Simulation summary

ordered ZrS0.5Se1.5 (No. 164), P-3m1 order with 25% unlike pairs
functional: PBE+D3(BJ)
density: 5.265 g/cm³
mean distance to the nearest neighbour: 2.642 Å
lattice constant a: 3.714 Å
lattice constant c: 23.84 Å

Hf2N5Nb3 (No. 139)
functional: PBEsol
density: 10.79 g/cm³
mean distance to the nearest neighbour: 2.190 Å
lattice constant a: 3.117 Å
lattice constant c: 22.35 Å
mean distance from the Nb site to its 6 nearest neighbours: 2.229 Å

marcasite-type RuP2 (Pnnm)
functional: PBE
density: 6.139 g/cm³
mean distance to the nearest neighbour: 2.287 Å
lattice constant a: 5.140 Å
lattice constant b: 5.920 Å
lattice constant c: 2.899 Å
mean distance from the P site to its 4 nearest neighbours: 2.344 Å
experiment: density 6.256 g/cm³ (loellingite, 298 K), a = 5.117, b = 5.891, c = 2.871 Å (diffraction, on the paper's own axes)

ordered PbHf0.5Ti0.5O3 (No. 123)
functional: PBEsol
density: 9.409 g/cm³
mean distance to the nearest neighbour: 2.137 Å
lattice constant a: 4.035 Å
lattice constant c: 7.985 Å
mean distance from the Ti site to its 6 nearest neighbours: 1.982 Å

AsNa (No. 123)
functional: PBEsol
density: 4.153 g/cm³
mean distance to the nearest neighbour: 2.949 Å
lattice constant a: 2.949 Å
lattice constant c: 4.501 Å
shortest distance from Na to another atom: 2.949 Å

ordered SnS0.5Se0.5 (No. 166)
functional: PBEsol
density: 5.787 g/cm³
mean distance to the nearest neighbour: 2.904 Å
lattice constant a: 4.138 Å
lattice constant c: 20.23 Å
mean distance from the Sn site to its 6 nearest neighbours: 2.924 Å

PtFe3 (P4/mmm)
functional: PBEsol
density: 12.16 g/cm³
mean distance to the nearest neighbour: 2.483 Å
lattice constant a: 2.876 Å
lattice constant c: 5.985 Å
mean distance from the Pt site to its 8 nearest neighbours: 2.618 Å

Al3LuO6 (No. 146)
functional: PBEsol
density: 6.162 g/cm³
mean distance to the nearest neighbour: 1.898 Å
lattice constant a: 4.986 Å
lattice constant c: 13.21 Å
mean distance from the Lu site to its 6 nearest neighbours: 2.205 Å